Computed values

tetragonal ordered Mg0.6Zn0.4Se (#119), uniaxial [110] strain of +1% by DFT-r2SCAN → unit-cell edge length a 4.127 Å, lattice constant c 29.20 Å, mass per unit volume 3.997 g/cm³, average nearest-neighbor distance ⟨dNN⟩ 2.520 Å, shortest center-to-vertex distance in the Se coordination polyhedron 2.474 Å, longest Se–X distance (X = first-shell neighbor) 2.565 Å
cubic RhRbCs2Cl6 (#225) by DFT-r2SCAN → lowest q = 0 optical phonon frequency ν_opt (minus sign if imaginary) 10.19 cm⁻¹, mean electronic dielectric constant ε∞ 2.916, mean long-wavelength refractive index 1.708, optical birefringence (extraordinary minus ordinary) 0.000
tetragonal Zn2ZrSb (#119) by DFT-HSE06 → N(E) within ~0.2 eV of EF 0.293 states/eV per atom, mean magnitude of the group velocity on the Fermi surface 6.187 10⁵ m/s
tetragonal InBi (indium bismuthide) (#129), +1.6% (001) biaxial strain by DFT-PBEsol (remark: doubtful) → N(E) within ~0.2 eV of EF 0.329 states/eV per atom, E(ε) − E(0) 3.032 meV/atom
L10 FePt (P4/mmm) by DFT-PBEsol → total magnetic moment per atom 1.61 μB/atom [experiment: net moment = 1.7 μB/atom]
tetragonal ordered ZnSn0.5Si0.5As2 (#121) by DFT-r2SCAN → lowest q = 0 optical phonon frequency ν_opt (minus sign if imaginary) 71.50 cm⁻¹
PdAu3 (Fmmm) by DFT-HSE06 → calculated bandgap energy 0.00 eV
monoclinic TaLuS4 (#15), uniaxial [001] strain of +1% by DFT-PBEsol → E(ε) − E(0) 0.816 meV/atom, σ (uniaxial, tension positive) 1.295 GPa